{"compound": "lead cadmium tin telluride (Pb3CdSn2Te6)", "space_group": "Cmmm", "method": "PBEsol", "theoretical electronic band gap [eV]": 0.00}
{"compound": "copper sulfide (CuS)", "space_group": "P42/mmc", "system": "+1% uniaxial strain along [110], other dimensions held", "method": "LDA", "theoretical electronic band gap [eV]": 0.00}
{"compound": "ordered Sc0.5Ga0.25Al0.25N", "space_group": "P3m1", "system": "-1% biaxial strain in the (0001) plane", "method": "LAK", "theoretical electronic band gap [eV]": 3.67}
{"compound": "ordered In0.5Ga0.5S", "space_group": "P-6m2", "method": "GW (G₀W₀@PBE)", "theoretical electronic band gap [eV]": 1.88}
{"compound": "lanthanum nickel lithium antimonide (La2NiLiSb4)", "space_group": "P-4m2", "system": "-2% biaxial strain in the (100) plane", "method": "revPBE", "theoretical electronic band gap [eV]": 0.00}
{"compound": "tantalum niobium oxide (TaNbO5)", "space_group": "P21/m", "system": "at 4 GPa", "method": "PBEsol", "theoretical electronic band gap [eV]": 2.12}
{"compound": "tungsten molybdenum oxide (W2MoO9)", "space_group": "Cmmm", "system": "-1% biaxial strain in the (001) plane", "method": "HSE06@PBE", "theoretical electronic band gap [eV]": 1.86}
{"compound": "ordered MnSe0.5Te0.5", "space_group": "P2/m", "method": "HSEsol", "theoretical electronic band gap [eV]": 1.31, "experiment": "MnSe0.5Te0.5 (alloy, P63mc): band gap = 2.7 eV (film, UV-visible optical transmission)"}